First-principles data

(1 0 0)-oriented CaAg2Zn2 surface (I4/mmm), 6.2 Å film; HSE06; calculated band-gap energy 0.00 eV
(0 1 0)-oriented Sc6Sb3AsSe2 surface (C2/m), 11.8 Å film; PBEsol; calculated band-gap energy 0.00 eV
calcium, (0001)-oriented film, about 13 Å thick, with Cd for the outermost Ca; EV93; calculated band-gap energy 0.00 eV
YPO4 (P6222); DD-RSH-CAM; calculated band-gap energy 9.26 eV [experimental value: YPO4 (I41/amd): optical gap = 8.55 eV (powder, 7 K, exciton peak in VUV luminescence excitation spectrum)]
(0 0 1)-oriented CdHfF6 surface (Fm-3m), 4.2 Å film; HISS+SOC; calculated band-gap energy 7.50 eV
SrCaRhGa, (11-20)-oriented film, about 11 Å thick (on the ordered crystal's own axes), with Sn for the outermost Ga; HSE06; calculated band-gap energy 0.00 eV
(1 1 0)-oriented Hf2PdAu3 surface (P4mm), 4.9 Å film; HSE06; calculated band-gap energy 0.00 eV
NiCu3 (Pmmn); HSE06; calculated band-gap energy 0.00 eV [experimental value: Cu0.75Ni0.25 (alloy, Fm-3m): band gap = 0 eV (metallic, no gap)]
Mn3B4 (Immm); HSE03; calculated band-gap energy 0.00 eV [experimental value: band gap = 0 eV (metallic, no gap)]
(1 0 0)-oriented Cu2Ge3O8 surface (C2/m), 14.4 Å film; HSE06 (remark: not the ground state); calculated band-gap energy 2.73 eV
(11-20)-oriented Sc4IrCu2In surface (R-3m), 11.6 Å film; PBEsol; calculated band-gap energy 0.00 eV
Fr6H2Br3F (Cm); HSE06; calculated band-gap energy 3.41 eV
ReSTe (P-1), sheet, 3 layers; HSE06+D3; calculated band-gap energy 1.54 eV
Rh2Co3Ni (P3m1); PBEsol; calculated band-gap energy 0.00 eV
Fe2Co5Ge (Pbam), (100) surface, 7.3 Å film; PBEsol; calculated band-gap energy 0.00 eV
Hf3Zr3S2Se10 (Cm); HSE06+D3; calculated band-gap energy 1.17 eV
Hf2Pt2AlBi (I-42d); vdW-DF; calculated band-gap energy 0.89 eV
MgScNi, (001)-oriented film, about 8 Å thick (on the ordered crystal's own axes), with Zn for the outermost Mg; HSE06; calculated band-gap energy 0.00 eV
VRu5 (P1); r²SCAN; calculated band-gap energy 0.00 eV
Cd2HgSSe2 (Cmc21), (010) surface, 3.7 Å film; sX-LDA; calculated band-gap energy 2.11 eV
ordered Mg0.25Zn0.25Cd0.5O (Pmmm); HSE06 (remark: doubtful); calculated band-gap energy 1.43 eV
CrIr2Pd (R-3m); HSE06; calculated band-gap energy 0.00 eV
(1 1 0)-oriented LaPt2SnP surface (P4/nmm), 8.9 Å film; HSE06; calculated band-gap energy 0.00 eV
(0 0 1)-oriented MgNb2S4 surface (Pnnm), 8.4 Å film; PBEsol; calculated band-gap energy 0.00 eV
Ir4Rh4Ni, (110)-oriented film, about 11 Å thick (on the ordered crystal's own axes), with Zn for the outermost Ir; HISS; calculated band-gap energy 0.00 eV
Au6AgIn2, (100)-oriented film, about 9 Å thick, with Cd for the outermost In; HSEsol; calculated band-gap energy 0.00 eV
(1 0 0)-oriented ordered MgSe0.8Te0.2 surface (I-4m2), 6.4 Å film; HSE12s; calculated band-gap energy 2.85 eV
ordered BaZnSi0.5Sn0.5 (P-6m2); HISS; calculated band-gap energy 0.00 eV
B2PSb (R3m); HLE16; calculated band-gap energy 0.98 eV
(10-11)-oriented Ta10Ge7 surface (P-31m), 8.4 Å film; optB88-vdW; calculated band-gap energy 0.00 eV
(1 0 0)-oriented LaRuNAs surface (P4/nmm), 4.0 Å film; BLYP; calculated band-gap energy 0.00 eV
PbTe3 (P4/nmm); HSE12; calculated band-gap energy 0.00 eV